{"formula": "tetragonal Na2H4BO4Cl", "sg": "P4/nmm", "expt.": "volume 10.64 Å³/atom (diffraction)", "xc": "DFT-PBEsol", "cell volume per atom [Å³/atom]": 10}
{"formula": "tetragonal Mg2Pd8Zn", "sg": "P4/mmm", "xc": "DFT-PBEsol", "bulk modulus B_0 [GPa]": 147}
{"formula": "cubic Ba3SiS5", "sg": "P-43m", "expt.": "Ba3SiS5 (Pnma): volume 27.44 Å³/atom (diffraction)", "xc": "DFT-PBEsol", "cell volume per atom [Å³/atom]": 31}
{"formula": "rhombohedral CsRbAuCl(11-20) slab", "sg": "R3m", "case": "slab thickness = 14.4 Å", "xc": "PET-OMAD-S (machine-learned potential)", "surface energy γ [J/m²]": 0.2}
{"formula": "hexagonal Ru2CoNi", "sg": "P-6m2", "xc": "DFT-r2SCAN", "remark": "doubtful: it includes the strain energy of another functional's geometry", "enthalpy of formation [eV atom⁻¹]": 0.2}
{"formula": "trigonal In2Se", "sg": "P-3m1", "xc": "DFT-r2SCAN", "remark": "doubtful", "N(E) within ~0.4 eV of E_F [states/eV per atom]": 0.262}
{"formula": "tetragonal BeHgGeSe4", "sg": "I-4", "case": "substitutional In on the Ge site, 1/5 substitution", "xc": "DFT-r2SCAN", "substitution energy E_sub [eV]": 0.2}
{"formula": "monoclinic ScTeS2", "sg": "P2_1/m", "xc": "OFR2", "remark": "doubtful", "N(E) within ~0.4 eV of E_F [states/eV per atom]": 0.195}
{"formula": "hexagonal RhSn(10-10) slab", "sg": "P6_3/mmc", "case": "slab thickness = 10.1 Å", "xc": "r2SCAN+SOC", "remark": "doubtful", "N(E) within ~0.2 eV of E_F [states/eV per atom]": 0.303}
{"formula": "YZr2N3", "sg": "P-3m1", "xc": "r2SCAN+SOC", "N(E) within ~0.2 eV of E_F [states/eV per atom]": 0.261}
{"formula": "triclinic VMo2S4", "sg": "P-1", "case": "substitutional Cr on the Mo site, 1/8 substitution", "xc": "DFT-r2SCAN", "remark": "doubtful: it includes the strain energy of another functional's geometry", "substitution energy E_sub [eV]": 0.4}
{"formula": "Co5Ni3Si4", "sg": "Pm", "case": "neutral Ni vacancy (site 2 of 3), 24-atom cell", "xc": "DFT (LDA)", "N(E) within ~0.4 eV of E_F [states/eV per atom]": 0.868}
{"formula": "tetragonal Ag2CdGeS4", "sg": "I-4", "xc": "DFT-PBEsol", "enthalpy of formation [eV atom⁻¹]": -0.3}
{"formula": "trigonal Ni2AgIn", "sg": "P-3m1", "xc": "PET-OMat-S (machine-learned potential)", "remark": "without LO-TO splitting", "highest phonon wavenumber at q = 0 (without LO–TO splitting) [cm-1]": 267}
{"formula": "hexagonal BaSi2", "sg": "P6/mmm", "case": "substitutional Cr on the Si site, 1/24 substitution", "xc": "DFT-r2SCAN", "a-axis length [angstrom]": 4.135, "lattice parameter c [angstrom]": 5.140, "⟨d⟩ from the doped site to its 3 NNs [angstrom]": 2.462, "ΔV/V (per-atom volumes) [%]": 1.570}
{"formula": "thortveitite-type In2Si2O7", "case": "substitutional C on the O site (site 3 of 3), 1/28 substitution", "xc": "HLE16", "M_tot per cell [μB]": 2, "largest local spin magnetic moment μ_spin [μB]": 0.963}
{"formula": "tetragonal SrAcO2I", "sg": "I4mm", "case": "substitutional S on the I site, 1/5 substitution", "xc": "SevenNet-0 (machine-learned potential)", "substitution energy E_sub [eV]": 1.5}
{"formula": "HfNbAg", "sg": "P4/nmm", "case": "(100) surface, 6.8 Å film", "xc": "DFT-r2SCAN", "surface energy γ [J/m²]": 2.1}
{"formula": "rhombohedral SrCa2Zn2Si2(11-20) slab", "sg": "R-3m", "case": "slab thickness = 6.3 Å", "xc": "HSE12s", "computed band gap E_g [eV]": 0.0}
{"formula": "trigonal Al2BP2As", "sg": "P3m1", "xc": "PET-MAD-S 1.6 (machine-learned potential)", "bulk modulus B_0 [GPa]": 93}
{"formula": "tetragonal HgBa2CuO4", "sg": "P4/mmm", "case": "neutral Hg-on-Ba antisite, 32 atoms/cell", "xc": "vdW-DF-cx", "N(E) within ~0.4 eV of E_F [states/eV per atom]": 0.108}
{"formula": "orthorhombic Zr3TaSi2(110) slab", "sg": "Fmm2", "case": "slab thickness = 6.8 Å", "xc": "DFT-PBEsol", "work function [eV]": 3.5}
{"formula": "MgLaPd4In2", "sg": "R-3m", "xc": "PET-OMAD-S (machine-learned potential)", "bulk modulus B_0 [GPa]": 92}
{"formula": "L21 TaCo2Ga", "xc": "PBEsol+DMFT", "largest lasting magnetic moment of any d shell in the paramagnetic regime [μB]": 0.477, "maximum equal-time d-shell moment [μB]": 1.452, "ratio of the quasiparticle effective mass to the band mass": 1.848}